At the r2SCAN+rVV10 level, a two-dimensional crystal of orthorhombic WTe2 (space group Pmn2_1, No. 31) (3-layer) shows a calculated bandgap energy of 0.00 eV. Experimentally, WTe2 (1T' monolayer, Pmn21) has a band gap of 0.06 eV (monolayer, film, doped, ARPES).
At the r²SCAN level, a magnesium substitutional on indium in orthorhombic InCuCoSb (space group Pmn2_1, No. 31) (site fraction 1/8) (remark: doubtful: it includes the strain energy of another functional's geometry) shows a substitution energy of 0.18 eV.
According to PBE, a neutral vacant rhodium site in alpha-Rh2O3 (40-site supercell) has a calculated widest DOS gap near the Fermi level EF of 0.342 eV and a calculated energy gap between occupied and unoccupied states of 0.000 eV. Experimentally, undoped Rh2O3 (Rh2O3-I, corundum, R-3c) has an optical gap of 1.22 eV (indirect, weak transition near 830 nm, reflectance).
At the HSE06 level, a two-dimensional crystal of theophrastite (H2NiO2) (2-layer) shows a largest atomic spin magnetic moment of 1.728 μB.
At the r2SCAN+rVV10 level, a two-dimensional crystal of monoclinic TiZr2HfSe8 (space group P2/m, No. 10) (1 layer thick) shows an ionization potential of 5.79 eV.
At the PBEsol level, neutral antisite tellurium on the mercury sublattice in monoclinic HgCdMg2Te4 (space group Pm, No. 6) (32-atom supercell, referenced to the pure elements) shows a ΔEf of 1.70 eV.
At the HSEsol level, cotunnite-type BaH2(001) (15.5 Å thin film) shows an ionization potential of 4.32 eV.
At the PBEsol level, In substituting for Ge (site 2 of 3) in SnGe3 (space group P-3m1) (1 in 24) (remark: doubtful) shows a net spin magnetisation per cell of 0.207 μB and a largest atomic spin magnetic moment of 0.012 μB.
At the PET-OMat-S (machine-learned potential) level, hexagonal NiMnZr12Te4 (space group P-62m, No. 189) shows a bulk modulus B of 105 GPa.
At the PBEsol level, hexagonal CuCo(11-20) (space group P-6m2, No. 187) (4.9 Å thin film) shows a DOS within ~0.2 eV of EF of 1.100 states/eV per atom, a spin polarisation in the vicinity of the Fermi level of -69.96 % and a largest atomic spin magnetic moment of 1.791 μB.
According to PBEsol, orthorhombic Pt2GeSi (space group Pmn2_1, No. 31) has a DOS within ~0.4 eV of EF of 0.264 states/eV per atom.
At the PBEsol level, gamma-AgMgSb(110) (9.2 Å thin film) shows an average nearest-neighbor distance of 2.744 Å, a separation of the film's two opposite outermost atomic planes of 6.995 Å and a shortest interatomic distance of 2.659 Å.
According to vdW-DF, monoclinic Re2W2S4Te3Se (space group Pm, No. 6) has a total magnetic moment per atom of 0.00 μB per atom.
At the PBEsol level, monoclinic VTiO4(010) (space group Pc, No. 7) (9.1 Å thin film) shows an average nearest-neighbor distance of 1.819 Å, a separation of the film's two opposite outermost atomic planes of 8.723 Å and a shortest interatomic distance of 1.736 Å.
At the PW91 level, a gallium substitutional on cadmium in tetragonal In2CdSe4 (space group P-42m, No. 111) (site fraction 1/4) (remark: doubtful: it includes the strain energy of another functional's geometry) shows a substitution energy of 0.58 eV.
At the PET-OMat-S (machine-learned potential) level, monoclinic CoAsP(100) (space group P2_1, No. 4) (10.4 Å thin film) shows a γ_surf of 0.85 J m-2.
According to HSE06@PBE, tetragonal Al2InAs3(100) (space group I-4m2, No. 119) (8.2 Å thin film) has a conduction band minimum below the vacuum level of 3.85 eV.
According to PBE, monoclinic ZnCd2SSe2(010) (space group Cm, No. 8) (8.4 Å thin film) has a γ_surf of 0.29 J m-2.
According to RPBE+D3, the (110) surface of zinc-blende AlP (space group F-43m) (9.7 Å film) has a conduction band minimum below the vacuum level of 4.60 eV.
According to PBEsol, a neutral vacant nitrogen site in rhombohedral TaHfCN (space group R3m, No. 160) (28-atom supercell, referenced to the pure elements) has a ΔEf of 2.59 eV.
According to MACE-MPA-0+D3(BJ) (machine-learned potential), RbZnCl3 (space group P63/mmc) has an elastic modulus C44 of 1.75 GPa, a maximum phonon frequency at Γ (simulation cell) of 268.8 cm⁻¹ and a Poisson's ratio νH in the Hill approximation of 0.361.
At the PBEsol level, the (11-20) surface of Al2BAs3 (space group P3m1) (7.7 Å film) shows an ionization potential of 5.20 eV.
At the PBEsol level, a neutral vacant selenium site in a sheet of SnHf3Se2S6 (36-atom supercell, referenced to the pure elements) shows a ΔEf of 1.19 eV.
At the LDA level, neutral antisite carbon on the titanium sublattice in rhombohedral TiSiC2 (space group R3m, No. 160) (64-atom supercell, referenced to the pure elements) (remark: doubtful: it includes the strain energy of another functional's geometry) shows a ΔEf of 4.32 eV.
At the HSE06@PBE level, trigonal PdRb2C2(11-20) (space group P-3m1, No. 164) (10.7 Å thin film) shows a conduction band minimum below the vacuum level of 1.18 eV.
According to rev-vdW-DF2, neutral antisite selenium on the antimony sublattice in rhombohedral BiSnSbSe4 (space group R3m, No. 160) (28-atom supercell, referenced to the pure elements) has a ΔEf of 1.31 eV.
According to MACE-MPA-0+D3(BJ) (machine-learned potential), Al5InAs3P3 (space group P1) has an enthalpy of formation of -0.44 eV/atom.
At the PBE level, the (010) surface of Sc4AlGaN6 (space group C2/m) (9.2 Å film) shows an ionization potential of 3.47 eV.
At the PBEsol level, a neutral vacant aluminum site in rhombohedral Ti2AlCuO6 (space group R3, No. 146) (40-site supercell) shows a calculated widest DOS gap near the Fermi level EF of 1.533 eV and a calculated energy gap between occupied and unoccupied states of 0.000 eV.
At the LDA level, a neutral native silver interstitial in rhombohedral BiAgS2 (space group R-3m, No. 166) (28-atom supercell, referenced to the pure elements) shows a ΔEf of 1.89 eV.
According to PBEsol, neutral antisite silicon on the indium sublattice in monoclinic In2GeSiO7 (space group Cm, No. 8) (33-site supercell) has a mean radial displacement of the defect's first coordination shell (positive outward) of -0.325 Å and a largest displacement magnitude among host-lattice atoms of 0.937 Å.
According to PBE, trigonal Mg3Cd3S4Se2 (space group P3m1, No. 156) has a volume of 25.8 Å3/atom.